First-principles data

defect chalcopyrite HgGa₂S₄ [I4̄] / HSE06+D3 / calculated Eg^dir 2.79 eV; vs experimental value: smallest direct gap = 2.84 eV (thiogallate, 300 K, optical)
cotunnite (PbCl₂) [Pnma], using the r2SCAN-rVV10 relaxed structure / G0W0@r²SCAN, plus r²SCAN's shift by spin-orbit coupling / calculated Eg^dir 5.16 eV; vs experimental value: band gap = 4.88 eV (orthorhombic, 298 K)
orthorhombic PbCuAsS₃ [Pmn2₁], r²SCAN-relaxed geometry / HLE17 / calculated Eg^dir 1.35 eV; vs experimental value: band gap = 1.33 eV (295 K)
columbite NiNb₂O₆, at the r2SCAN+U geometry / PBEsol-1/2 / calculated Eg^dir 1.35 eV; vs experimental value: band gap = 2.2 eV (columbite-type orthorhombic)
O'3-NaNiO2 [C2/m] / r²SCAN0 / calculated Eg^dir 3.54 eV
delafossite CuAlO₂ [R3̄m] / r²SCAN0 / calculated Eg^dir 4.96 eV
rhombohedral TlBiTe₂ [R3̄m], using the r2SCAN-rVV10 relaxed structure / TASK / calculated Eg^dir 1.07 eV
SrTa2O6 [Pnma] / AM05 / calculated Eg^dir 3.32 eV; vs experimental value: band gap = 4.4 eV (orthorhombic)
OsO4 [C2/c] / r²SCANh / calculated Eg^dir 4.67 eV
sulvanite Cu₃NbSe₄, r²SCAN-relaxed geometry / mTASK / calculated Eg^dir 2.29 eV; vs experimental value: smallest direct gap = 2.45 eV (powder, optical absorption)
monoclinic Cs₂Hg₃I₈ [Cm], using the r2SCAN-rVV10 relaxed structure / QSGW / calculated Eg^dir 3.90 eV
orpiment (As2S3) [P21/c], on the r2SCAN+rVV10 structure / HSE06 (remark: it relaxed far from the starting structure) / calculated Eg^dir 2.94 eV; vs experimental value: As2S3 (phase not stated): smallest direct gap = 2.9 eV (single crystal, optical absorption and reflectivity)